DFT results

Crystal & Space group & System & Theory & Remark & Result & measured \\
\hline
LiSiB6 & R-3m, No. 166 & - & r2SCAN & - & magnetic moment per atom 0.00 Bohr magnetons per atom & - \\
double perovskite Ba2ScTaO6 & Fm-3m & neutral O vacancy, O-rich & r2SCAN & - & energy of formation 6.98 eV & - \\
TlNb3O6 & R-3, No. 148 & - & r2SCAN+rVV10 & - & density 6.08 g/cc; energy relative to the most stable decomposition products 174 meV per atom; cohesion energy 6.36 eV/atom & - \\
La2NdCuAl2O9 & P2/c & - & r2SCAN & 4f moments left out & highest magnetic moment on any atom 0.75 Bohr magnetons; saturation magnetization 0.00 T; energy by which FM order is favored over the best competing order -101 meV per magnetic atom & - \\
CaY2Te4 & R-3m, No. 166 & - & G0W0 with spin-orbit coupling & - & computed energy gap 2.04 eV & - \\
Hf8W2Mo3Re10Zn & C2/m & - & PBEsol & - & magnetic moment per atom 0.00 Bohr magnetons per atom & - \\
Li6Be2O5 & P-1 & - & r2SCAN & - & heat of formation -2.27 eV/atom & - \\
Sr8Al12SbO24I & P-43m, No. 215 & - & HSE06 & - & computed energy gap 2.32 eV & - \\
Sn7Nb12O44(010) slab & P-1, No. 2 & - & r2SCAN & - & γ_surf 1.05 J/m2 & - \\
LiMgBeAl2PTe4 & P21 & - & r2SCAN & - & bulk modulus B0 46 GPa & - \\
α-Na3PO4 & P-421c & - & r2SCAN & - & shear modulus 30 GPa; E 75 GPa & - \\
H2Si2O3 (hydrogen silsesquioxane) & R-3m, No. 166 & - & r2SCAN+D4 & - & density 2.09 g/cc; energy relative to the most stable decomposition products 28 meV per atom & H2Si2O3 (R-3): density = 1.88 g/cm³ (293 K) \\
Na2Sr5Ca4Sn3O4(110) slab & Cmmm, No. 65 & - & r2SCAN & on (110), N next to Ca, H to Ca, O and Sr & r2SCAN activation energy for dissociation of adsorbed NH3 0.41 eV; ETS(NH3 dissociation, r²SCAN) -0.46 eV & - \\
WN2 (tungsten dinitride) & Pa-3, No. 205 & - & r2SCAN & - & volume 10.3 Å3/atom & WN2 (R-3m): volume = 13.18 Å³/atom (diffraction) \\
ordered Mg0.25Hg0.75Se & P-43m, No. 215 & - & r2SCANh & - & heat of formation -0.58 eV/atom & - \\
Ni6Nb2Mo2O17 & R32 & - & r2SCAN+U+rVV10 & - & volume 11.7 Å3/atom & - \\
In5P8S5 & C2, No. 5 & - & DD-RSH-CAM with spin-orbit coupling & - & computed energy by which the lowest direct gap exceeds the band gap with the DD-RSH-CAM functional 0.02 eV & - \\
K4LaBi3S8 & R-3m, No. 166 & - & r2SCAN+rVV10 & - & heat of formation -1.25 eV/atom & - \\
CsTa3O6 & P6_3/mcm, No. 193 & - & r2SCAN & - & shear modulus 37 GPa; E 96 GPa & - \\
Sm5Ag2Sb & I4/mcm, No. 140 & - & r2SCAN+rVV10 & - & density 8.17 g/cc; energy relative to the most stable decomposition products 30 meV per atom; density of states at the Fermi level 0.99 per eV per atom & - \\
GdHfTaO6 & Pna21 & - & r2SCAN & the magnetic order is undecided & highest magnetic moment on any atom 6.88 Bohr magnetons; saturation magnetization 0.00 T; energy by which FM order is favored over the best competing order 0.0 meV per magnetic atom & - \\
BeSiB2As4 & I-4, No. 82 & - & r2SCAN+rVV10 & - & volume 16.1 Å3/atom & - \\
NiMo2O7 & P2_1, No. 4 & - & r2SCAN+U & - & magnetic moment per atom 0.00 Bohr magnetons per atom & - \\
In4TiSe2S6 & R3m & - & r2SCAN+rVV10 & - & magnetic moment per atom 0.00 Bohr magnetons per atom & - \\
PdBi3 & R-3m, No. 166 & - & r2SCAN & - & magnetic moment per atom 0.00 Bohr magnetons per atom & - \\
CuNi3Te4 & C2/m, No. 12 & - & r2SCAN+rVV10 & - & volume 18.6 Å3/atom & - \\
Ba(N3)2 & Fddd & - & HSE06 & - & computed Eg (direct) 5.03 eV; computed band gap with SOC 4.95 eV; density 2.99 g/cc; energy relative to the most stable decomposition products 98 meV per atom & Ba(N3)2 (P21/m): density = 3.22 g/cm³ \\
Ti18Al5Sn7N9 & Cm, No. 8 & - & r2SCAN & - & density 5.76 g/cc; energy relative to the most stable decomposition products 39 meV per atom; cohesion energy 5.42 eV/atom; density of states at the Fermi level 0.39 per eV per atom & - \\
GaVO4 & R-3 & - & r2SCAN+rVV10 & - & magnetic moment per atom 0.00 Bohr magnetons per atom & - \\
Fe2SiB2(061) slab & Cmmm, No. 65 & - & r2SCAN & - & γ_surf 1.44 J/m2 & - \\
Co3SeS4 & R3m, No. 160 & - & r2SCAN & - & magnetic moment per atom 0.01 Bohr magnetons per atom & - \\
CdZnS2 & R32 & (13-41) surface & r2SCAN+rVV10 & - & γ_surf 0.38 J/m2 & - \\